- ScAsS [P3m1], spin-orbit: if heavy: r2SCAN Allen–Dynes logarithmic average frequency 23.8 meV, clean-limit λL (r2SCAN, SOC-corrected where applicable) 106 nm, intrinsic coherence length ξ0 (r²SCAN, SOC-corrected where applicable) 355 nm, relative spread of the superconducting gap over the Fermi surface (r2SCAN, with any SOC correction) 68 %, λ⟨ω²⟩ (r2SCAN, with any SOC correction) 321 meV²
- Ga6Mg5O14 [C2/m]: r2SCAN calculated direct gap Eg^dir 3.75 eV
- Ga2ZnSiAs4(102) surface [I-42m]: r2SCAN VBM depth below vacuum 5.22 eV
- ScGeTe [P4/nmm], spin-orbit: if heavy: the Boltzmann equation for a metal (r2SCAN, scaled by Ziman's formula, with PBEsol's spin-orbit correction) phonon-limited resistivity at 77 K from the Ziman formula (r2SCAN, including any spin-orbit correction) 6.19 μΩ cm
- VTa2N3 [P-62m]: r2SCAN net spin moment 0.00 Bohr magnetons per atom
- Ti3SiC2 [P63/mmc], (20-21) surface: r2SCAN E_surf 2.22 J m⁻²
- Ti4O7 [P1]: r2SCAN+U shear elastic modulus 83 GPa, E-modulus 218 GPa
- Au5Gd3O12 [C2/c]: r2SCAN calculated band gap 1.28 eV
- TeO2 [Fdd2], (100) surface: r2SCAN E_surf 0.49 J m⁻²
- galena (PbS): HSEsol calculated band gap 0.60 eV; vs experimental value: band gap = 0.41 eV (powder, diffuse reflectance)
- Pt2Cu2O3 [I4_1/amd]: r2SCAN+U calculated band gap 0.74 eV
- SiB2C4SOClF27 [P1], gap: G0W0: the Bethe-Salpeter equation (on r2SCAN's bands, from G0W0's gap) calculated excitation energy of the lowest bright exciton (using the G0W0 quasiparticle gap) 5.33 eV
- Be2GaO5B [Imma]: r2SCAN calculated direct gap Eg^dir 4.69 eV
- SbOCl [P21/c]: r2SCAN+rVV10 with the gap of HSE06, with independent particles film k at 193 nm 1.34, film RI at 193 nm 2.33
- Ru3Sn4Sb3 [Im-3m], (110) surface: r2SCAN E_surf 1.13 J m⁻²
- Al2NbTi [P4/mmm]: PBEsol net spin moment 0.00 Bohr magnetons per atom
- Ga3Hg2Cu3Ge4Te16 [P-4]: HSE06 enthalpy of formation -0.23 eV/atom
- Cd2Sc2O(01-11) surface [P-3m1]: r2SCAN+rVV10 E_surf 1.14 J m⁻²
- PtHgTe2Cl2 [P3_121]: r2SCAN+rVV10 net spin moment 0.00 Bohr magnetons per atom
- TiPbBa2O6(211) surface [Fm-3m]: r2SCAN VBM depth below vacuum 5.33 eV
- AcHO [R-3m]: HSE06 calculated band gap 4.41 eV
- PtGeIrAsS2 [Pc]: an optimally tuned hybrid (PBE-based) tuned short-range Hartree–Fock exchange fraction 17.4 %, mean-square spread of the Wannier orbital chosen for optimal tuning 4.57 Å²
- Ti2Bi2O7 [P4_12_12]: r2SCAN+U density 7.34 g/cm³
- SnHf3 [P6_3/mmc], start: r²SCAN: G0W0@r2SCAN excited-electron lifetime at 2 eV from one-shot GW 4.1 fs, single-shot GW inelastic MFP of excited electrons at 2 eV 1.7 nm, hot-hole lifetime at 2 eV (G0W0) 3.6 fs, hot-hole inelastic mean free path λh at 2 eV from one-shot GW 1.2 nm, single-shot GW inelastic MFP of excited electrons at 5 eV 0.4 nm